Simulation summary

Calculations on CaZn3O4 (P-4m2, tetragonal) with MACE-MPA-0+D3(BJ) (machine-learned potential) yield a ΔEf of -1.9 eV atom⁻¹.
With DFT-PBEsol, we obtain for K2PtS2 (Cmc21) a V/N of 24 Å³/atom. In experiments on K2PtS2 (Immm), the volume is 23.82 Å³/atom (diffraction).